First-principles data

| Compound | Space group | Case | Theory | Remark | Result | measured |
|---|---|---|---|---|---|---|
| Ge2Sb2Te5 | Cm | +2.4% (100) biaxial strain | PBEsol | - | average in-plane normal stress (+ tensile, − compressive) 2.102 GPa | - |
| TaTeSe | - | free-standing 2D crystal, lattice fixed to that of MoTeSe | MACE-MPA-0 (machine-learned potential) | without LO-TO splitting | highest Γ-point phonon frequency 242 cm⁻¹ | - |
| MnHf | Pm-3m | - | PBEsol | without LO-TO splitting | highest Γ-point phonon frequency 198 cm⁻¹ | - |
| AlCuAgPt | Pmmm | uniaxial strain ε = -1% along [010] | LDA | - | electronic density of states near the Fermi level (within about 0.2 eV) 0.378 states/eV per atom; mean Fermi velocity ⟨vF⟩ 7.126 10⁵ m/s | - |
| Cd2MgTe3 | P3m1 | -1% (0001) biaxial strain | PBEsol | doubtful | static dielectric constant 10 | - |
| WVO5 | I4mm | - | PBEsol | - | crystal density 4.525 g/cm^3; mean nearest-neighbour (NN) spacing 1.813 angstrom; length of lattice vector a 5.087 angstrom; unit-cell edge length c 8.928 angstrom; V-site bond length averaged over the 5 nearest neighbours 1.817 angstrom | - |
| orthorhombic CaCl2 | Pnnm | +2% (100) biaxial strain | PBEsol | - | softest optical mode frequency at q = 0 (negative if unstable) 44.11 cm⁻¹; average high-frequency dielectric constant 2.870; directionally averaged long-wavelength refractive index 1.694 | unstrained CaCl2 (Pnnm): refractive index = 1.52 (at 589 nm, 298 K) |
| Mo2WTaC4 | P-6m2 | uniaxial strain ε = +3% along [1-100] | PBEsol | - | cell volume per atom 12 Å³/atom | - |
| Cs4RuPtF12 | P-3m1 | - | PW91 | doubtful: it includes the strain energy of another functional's geometry | E_f -2.5 eV atom⁻¹ | - |
| In3NP2 | Pm | -2.4% biaxial strain in the (001) plane | PET-OMat-S (machine-learned potential) | - | E(ε) − E(0) 12.43 meV atom⁻¹; average in-plane normal stress (+ tensile, − compressive) -3.759 GPa | - |
| Sn4Fe5Ti18 | Pm | - | PBE | - | length of lattice vector a 7.491 angstrom; lattice parameter b 3.107 angstrom; unit-cell edge length c 19.79 angstrom; β angle of the conventional unit cell 100.8 ° | - |
| AlB2N2Sb | Cm | - | revPBE+D3(BJ) | doubtful: it relaxed to a cell whose proportions differ from the given one's by over 8% | calculated band gap 0.3 eV | - |
| layered perovskite Ti3La2Li2O10 | - | at p = 4 GPa | PET-OMAD-S (machine-learned potential) | - | cell volume per atom 11 Å³/atom | - |
| Hf3ZrO8 | P-43m | - | r2SCAN | - | calculated band gap 4.9 eV | - |
| Sn2PbSrO6 | Pmm2 | - | mBJ | doubtful | hole effective mass mh* harmonically averaged over directions 2.078 m_e | - |
| Sc3C2I | P-3m1 | - | PBE | doubtful: the gap is so narrow that the bands may be inverted | hole effective mass mh* harmonically averaged over directions 0.363 m_e | - |
| beta-Si3N4 | - | at p = 5 GPa | PBEsol | - | static dielectric constant 8 | Si3N4 (β, P63/m) at ambient pressure: static permittivity = 7.9 (ceramic, 298 K) |
| Pt3IrSi4 | Pm | -1.5% (001) biaxial strain | MACE-MPA-0 (machine-learned potential) | - | E(ε) − E(0) 6.528 meV atom⁻¹; average in-plane normal stress (+ tensile, − compressive) -4.738 GPa | - |
| AlMgNaSe3 | C2/c | - | PBE | doubtful: it includes the strain energy of another functional's geometry | E_f -0.9 eV atom⁻¹ | - |
| PbZrBa2O6 | Fm-3m | -1% (111) biaxial strain | PBEsol | - | length of lattice vector a 8.416 angstrom; crystal density 7.457 g/cm^3; mean nearest-neighbour (NN) spacing 2.251 angstrom; shortest center-to-vertex distance in the Ba coordination polyhedron 2.957 angstrom; longest center-to-vertex distance in the Ba coordination polyhedron 2.999 angstrom; strain component in the direction normal to (111) 0.827 % | - |
| VW2Ti3N6 | Amm2 | - | PET-OMat-S (machine-learned potential) | - | E_f -1.1 eV atom⁻¹ | - |
| TaP | P-6m2 | +1.2% (0001) biaxial strain | LDA | - | calculated band gap 0.0 eV | unstrained TaP (I41md): band gap = 0 eV (metallic, no gap) |
| Sc2CaSi2 | P4mm | - | MS2 | doubtful: it includes the strain energy of another functional's geometry | E_f -0.3 eV atom⁻¹ | - |
| Zn3Cd2MgO6 | P3m1 | - | PBE+D3(BJ) | - | calculated direct band gap 0.269 eV | - |